Simulation summary

| compound | symmetry | system | measured | functional | remark | result |
|---|---|---|---|---|---|---|
| orthorhombic LiGaS2 | - | based on the r2SCAN crystal structure | band gap = 4.15 eV | an optimally tuned hybrid with spin-orbit coupling | - | calculated band gap 5.07 eV |
| cubic perovskite KMnF3 | - | - | C44 = 27.27 GPa (perovskite, 293 K, sound velocity) | r2SCAN+D4 | - | elastic constant C33 128 GPa; elastic constant C44 25.1 GPa; elastic constant C66 25.1 GPa |
| B2 CsI | - | r2SCAN+rVV10 optimized structure | electronic permittivity = 3.02 | DFT-PBEsol | on the structure from r²SCAN+rVV10 | electronic permittivity 3.45 |
| Sr(N3)2 | Fddd | - | - | HSE06+D3 | of the electrons alone, at long wavelengths | refractive index 1.68; birefringence 0.366 |
| alpha-TeO2 | - | based on the r2SCAN crystal structure | smallest direct gap = 3.79 eV (alpha-TeO2 (paratellurite), powder, diffuse reflectance spectroscopy) | evGW0 | - | calculated least direct gap 4.81 eV |
| calcite-type CoCO3 | - | - | - | B3LYP | in its own antiferromagnetic order | net magnetic moment 0.00 μB/atom |
| stibnite-type Bi2S3 | - | - | - | r2SCAN+D3 | of the electrons alone, at long wavelengths | refractive index 3.44; birefringence 0.533 |
| KF | Fm-3m | - | formation enthalpy = -134.46 kcal/mol (rock-salt) | PET-OMATPES (a learned potential that was trained on r2SCAN), at its own relaxed structure and not DFT's | - | formation energy -2.98 eV/atom |
| Cs2HgCl4 | Pnma | - | - | SCAN | - | calculated least direct gap 3.33 eV |
| Eu2O2(SO4) | C2/c | - | - | optB88-vdW | - | net magnetic moment 1.33 μB/atom |
| BaMn2P2 | I4/mmm | - | - | RPBE | in its own antiferromagnetic order | net magnetic moment 0.00 μB/atom |
| Ba2GdInSe5 | Cmc2_1 | - | a = 4.269, b = 18.79, c = 13.269 Å (153 K, diffraction, on the paper's own axes) | BLYP | - | lattice constant a 4.400 Å; lattice constant b 19.732 Å; lattice constant c 13.801 Å |
| Eu3Fe5O12 | Ia-3d | - | volume = 12.20 Å³/atom (diffraction) | BLYP | - | volume 12.8 Å³/atom |
| NdAlGe | I4_1md | - | - | HSEsol | - | formation energy -0.82 eV/atom |
| rock-salt TaC | Fm-3m | - | formation enthalpy = -34.2 kcal/mol (NaCl type, 298 K) | PET-MAD (a learned potential that was trained on r2SCAN), at its own relaxed structure and not DFT's | - | formation energy -0.68 eV/atom |
| B1 LaTe | - | - | - | revPBE+D3 | - | isotropic shear modulus 23.5 GPa; isotropic Young's modulus 62.6 GPa; isotropic Poisson's ratio 0.332; elastic constant C11 170 GPa; elastic constant C12 8.2 GPa; elastic constant C13 8.2 GPa |
| A15 Nb3Ge | - | - | - | rVV10 | - | formation energy -0.23 eV/atom |
| β-K2CrO4 | - | - | formation enthalpy = -1390 kJ/mol (298 K, thermochemical tables) | BLYP | it relaxed far from the starting structure | formation energy -2.18 eV/atom |
| TlInP2Se6 | P-1 | r2SCAN+rVV10 optimized structure | - | HSE06 with spin-orbit coupling | - | calculated least direct gap 2.29 eV |
| L12 TiRh3 | - | - | a = 3.821 Å (AuCu3 type) | r2SCAN+D3 | - | lattice constant a 3.802 Å |
| NdScO3 | Pnma | - | - | BEEF-vdW | - | isotropic shear modulus 81.2 GPa; isotropic Young's modulus 207 GPa; isotropic Poisson's ratio 0.276; elastic constant C11 264 GPa; elastic constant C12 102 GPa; elastic constant C13 111 GPa |
| BiMnO3 | C2/c | - | highest zone-centre phonon = 637.4 cm⁻¹ (300 K, Raman scattering) | r2SCAN+D4 | without LO-TO splitting | highest zone-center phonon frequency 555 cm-1 |
| cubic SrCl2 | - | - | - | AM05 | without LO-TO splitting | highest zone-center phonon frequency 172 cm-1 |
| In4Se3 | Pnnm | - | - | LAK | - | volume 31.8 Å³/atom |